DFT results

A thin (100)-oriented layer of Ti-Nb-Ru compound Ti2Nb3Ru5 (about 13 Å thick ({211} on the underlying cubic axes), with Ni for the outermost Ru) was studied in GGA-PBEsol, where its calculated energy band gap equals 0.00 eV. Within HSE, a (001) slab of tetragonal Ta2WO6 (tantalum tungsten oxide) (#136) (12.7 Å film) is found to have an average DOS within approximately ±0.2 eV of the Fermi level of 0.235 states/eV per atom. Se substituting for Cl in a sheet of InAlCl6 (1 in 24) was studied in GGA-PBEsol (remark: doubtful), where its ionization energy equals 7.26 eV. Within HSE, substitutional Cl on the O site (Cl_{O}) (site 2 of 4) in monoclinic Ti3SnO8 (titanium tin oxide) (#3) (1 in 32) is found to have a calculated largest energy gap near the Fermi level of 3.767 eV and a calculated E_gap (HOMO-LUMO) of 0.000 eV. The (001) surface of CoCu8 (I4/mmm) (7.1 Å film) was studied in GGA-PBEsol (remark: doubtful), where its work function Φ equals 4.76 eV. Within r²SCAN, substitutional Cd on the Sb site (Cd_{Sb}) (site 1 of 2) in tetragonal Pd12InSb3 (palladium indium antimonide) (#123) (1 in 6) is found to have a lattice constant a of 4.006 Å, a c lattice constant of 16.03 Å, an average distance from the dopant site to its 12 nearest neighbors of 2.838 Å and a relative change in volume per atom of -0.552 %. orthorhombic Y3RhPd2In2Sn (#38) was studied in GGA-PBEsol (remark: without LO-TO splitting), where its top zone-centre optical mode equals 185 cm^-1. tetragonal Zr2Rh2SbAs (#115) was studied in GGA-PBEsol, where its calculated energy band gap equals 1.08 eV. Within r²SCAN, trigonal Au-Ag compound AuAg(10-11) surface (#164) (9.6 Å film) is found to have a surface formation energy of 0.98 J/m2. V substituting for Ti in TiNbSi2As2 (P4mm) (1 in 4) was studied in r²SCAN, where its energy of substitution equals 0.76 eV. monoclinic Rb2NaMnO4 (rubidium sodium manganese oxide) (#11) was studied in LDA, where its calculated E_gap (HOMO-LUMO) equals 1.016 eV. A (100) slab of tetragonal TiNb2Si2 (titanium niobium silicide) (#127) (10.0 Å film) was studied in HSE, where its work function Φ equals 3.96 eV. Within HSE, a neutral Sb interstitial in K2Pb2AsSb (P3m1) (24-atom cell, from the pure elements) (remark: doubtful: it includes the strain energy of another functional's geometry) is found to have a ΔEf of 1.94 eV. Within PBEsol+SOC, Hf substituting for Ti in TiPo (P63/mmc) (25% Hf) is found to have an average DOS within approximately ±0.4 eV of the Fermi level of 0.745 states/eV per atom. A neutral N vacancy in MnFe2ZnN (P4/mmm) (30-atom cell) was studied in HSE03, where its total magnetic moment per cell equals 54.17 μB and its highest spin moment of any atom equals 3.669 μB. Cu substituting for Ni (4-fold site) in CaLa2Ni4Ga2 (C2/m) (1 in 12) was studied in r2SCAN+rVV10 (remark: doubtful: it includes the strain energy of another functional's geometry), where its energy of substitution equals 0.22 eV. orthorhombic TiV2Si6 (titanium vanadium silicide) (#21) was studied in r²SCAN, where its lattice constant a equals 4.603 Å, its b lattice parameter equals 7.938 Å and its c lattice constant equals 6.386 Å. orthorhombic PbFe2HfO6 (lead iron hafnium oxide) (#31) was studied in PBEsol+DMFT (remark: not the ground state), where its long-time d-shell moment in the paramagnet (maximum over sites) equals 4.702 μB and its largest instantaneous d-shell magnetic moment equals 4.730 μB. A (001) slab of orthorhombic Sr3Cu2Ge3 (strontium copper germanide) (#63) (7.9 Å film) was studied in r²SCAN, where its work function Φ equals 3.62 eV. Within TM, Ba2MgS2I2 (I4/mmm) is found to have a harmonic average of the effective mass of holes over crystal directions of 0.894 mₑ. Within HISS, a (11-20) slab of trigonal YbZn2As2 (ytterbium zinc arsenide) (#164) (6.2 Å film) is found to have a calculated direct band gap of 1.121 eV. Within GGA-PBEsol, a thin (001)-oriented layer of Ti-In compound TiIn (about 10 Å thick ({10-10} on the underlying hexagonal axes), with Ga for the outermost In) is found to have a mean nearest-neighbour (NN) spacing of 2.817 Å, a separation of the outermost nuclei along the surface normal of 8.004 Å and a distance from a substituted site to the nearest host atom in the film of 2.719 Å. Bi substituting for Ca in orthorhombic CaVO3 (Pnma) (1 in 8) was studied in GGA-PBEsol (remark: doubtful), where its energy of substitution equals 5.38 eV. rhombohedral Ba2La2CoTe2O12 (#148) was studied in HSE, where its net spin moment equals 0.16 μ_B/atom. Measurements on Ba2La2CoTe2O12 (R-3) find a saturation moment per atom of 0.1105 μB (powder, in a saturating field, 1.3 K, pulsed-field magnetisation).